Computed values

* wurtzite ZnS, started as wurtzite: PBEsol crystallographic density D$_x$ 4.220 g/cm^3, avg. NN distance r$_{NN}$ 2.317 Å, length of lattice vector a 3.779 Å, lattice parameter c 6.202 Å, shortest interatomic distance involving Zn 2.317 Å; vs experiment: density 4.09 g/cm³ (wurtzite 2H, X-ray density), a = 3.82, c = 6.238 Å (wurtzite)
* LaZnKH$_6$ in #156: PBE volume per atom 11.4 A^3/atom
* HfSrO$_3$ in #38, at 10 GPa: PET-OMAD-S (machine-learned potential) volume per atom 13.0 A^3/atom
* Cu$_6$ZrHfB in #99: PBE near-Fermi-level density of states (DOS, window half-width ≈ 0.2 eV) 0.787 states/eV per atom
* LuScTa2O8 in Cm: r²SCAN directional harmonic mean hole mass ⟨1/m$_h$*⟩⁻¹ 2.734 m₀
* CoVSi$_4$ in #166: PBEsol volume per atom 13.7 A^3/atom
* TaScO$_4$ in #119: PBE softest optical mode frequency at q = 0 (negative if unstable) 97.23 cm⁻¹, one-third of the trace of the high-frequency dielectric tensor 4.751, static refractive index n(0) averaged over directions 2.180, n$_e$ − n$_o$ -0.086
* γ''-FeN: PET-OMat-S (machine-learned potential) volume per atom 9.4 A^3/atom; vs experiment: volume 9.99 Å³/atom (diffraction)
* BeBaSe$_2$ in #156: PBE theoretical E$_g$ 1.07 eV
* ordered Mg$_{0.5}$Zn$_{0.5}$Se in #160: MACE-MPA-0 (machine-learned potential) softest optical mode frequency at q = 0 (negative if unstable) 52.52 cm⁻¹
* ordered Na$_{0.5}$Li$_{0.5}$AsSe$_2$ in #8: PBEsol length of lattice vector a 5.587 Å, unit-cell edge length b 5.482 Å, lattice parameter c 11.70 Å, crystallographic density D$_x$ 4.603 g/cm^3, avg. NN distance r$_{NN}$ 2.471 Å, β angle of the conventional unit cell 93.83 deg
* ordered Ge$_{1.5}$Si$_{1.5}$N$_4$ in #174: PBE volume per atom 11.6 A^3/atom
* Al$_2$CuCo in #123: PET-OMat-S (machine-learned potential) (remark: without LO-TO splitting) highest Γ-point phonon frequency 354 cm⁻¹
* L10 FeNi, +1% biaxial strain in the (001) plane: PBEsol softest optical mode frequency at q = 0 (negative if unstable) 213.7 cm⁻¹
* ordered Hf$_{0.5}$Zr$_{0.5}$GeO$_4$ in #82, -0.75% biaxial strain in the (001) plane: PBE theoretical direct gap E$_g$,dir 4.349 eV
* AlInGaN$_3$ in #99: PET-OMat-S (machine-learned potential) ΔE$_f$ -0.23 eV/atom
* alpha-SnS in Pnma, +1% uniaxial strain along [001]: rev-vdW-DF2 theoretical direct gap E$_g$,dir 0.954 eV; vs experiment: unstrained SnS (orthorhombic layered Pmcn, Pnma): smallest direct gap 1.29 eV (300 K, polarised photoluminescence)
* ζ-Mn$_2$N, -1.2% uniaxial strain along [001]: PW91 near-Fermi-level density of states (DOS, window half-width ≈ 0.4 eV) 0.909 states/eV per atom, degree of spin polarisation around E$_F$ 5.93 %, largest atomic spin magnetic moment 1.913 Bohr magnetons; vs experiment: unstrained Mn2N (orthorhombic, Pbcn): ordered moment 1.6 μB (for Mn, 120 K)
* NiCoSi$_4$ in #12, +2% biaxial strain in the (001) plane: GFN1-xTB (tight binding) ΔE vs. the undeformed cell 3.921 meV per atom, direction-averaged in-plane stress σ$_{ip}$ (positive for tension) 2.170 GPa
* PbCdO$_2$ in #99: revPBE electron effective mass 0.69 m₀
* ordered Sn$_{0.125}$Ge$_{0.875}$ in #25: PBE (remark: without LO-TO splitting) highest Γ-point phonon frequency 262 cm⁻¹; vs experiment: Sn0.125Ge0.875 (alloy, diamond cubic, biaxially strained, Fd-3m): highest zone-centre phonon 291.1 cm⁻¹ (film, 300 K, Raman spectroscopy)
* Sn$_2$HfGeO$_8$ in #47, -1.6% biaxial strain in the (100) plane: PBEsol ΔE vs. the undeformed cell 6.286 meV per atom, direction-averaged in-plane stress σ$_{ip}$ (positive for tension) -5.521 GPa
* ordered In$_{0.5}$Ga$_{0.5}$N in #160, +0.5% uniaxial strain along [0001]: GFN1-xTB (tight binding) ΔE vs. the undeformed cell 0.141 meV per atom, applied uniaxial stress (σ > 0 for tension) 0.605 GPa
* wurtzite GaP in P63mc, +2.4% uniaxial strain along [11-20], other dimensions held: GW (G0W0 from PBEsol) theoretical direct gap E$_g$,dir 1.712 eV; vs experiment: GaP (P63mc): band gap 2.19 eV (nanostructure, film, 10 K, photoluminescence excitation)
* Zn3SSeTe in P3m1, -0.75% biaxial strain in the (0001) plane: GLLB-SC directional harmonic mean hole mass ⟨1/m$_h$*⟩⁻¹ 0.267 m₀
* Al$_2$Ru in #139: PBEsol volume per atom 13.7 A^3/atom
* NbTiSr$_2$O$_6$ in #123, +1.6% uniaxial strain along [100]: MACE-MPA-0 (machine-learned potential) volume per atom 13.1 A^3/atom
* CoCu2Al in P2/m: PBE compression modulus 146 GPa
* Al$_2$Ba$_3$Si$_2$ in #71, -1% biaxial strain in the (001) plane: LDA near-Fermi-level density of states (DOS, window half-width ≈ 0.2 eV) 0.500 states/eV per atom
* Hf$_2$LaNaO$_6$ in #121, -1% uniaxial strain along [001]: PBEsol length of lattice vector a 5.648 Å, lattice parameter c 8.154 Å, crystallographic density D$_x$ 7.851 g/cm^3, avg. NN distance r$_{NN}$ 2.146 Å, minimum first-shell coordination distance d$_{min}$ of O 2.039 Å, longest O–X distance (X = first-shell neighbor) 2.066 Å
* CrTaC$_2$ in #187, at 5 GPa: PBE near-Fermi-level density of states (DOS, window half-width ≈ 0.2 eV) 0.658 states/eV per atom, average electron speed at the Fermi level 3.591 10⁵ m/s
* CoNiCu in I4mm, -0.5% uniaxial strain along [110]: PBEsol volume per atom 10.7 A^3/atom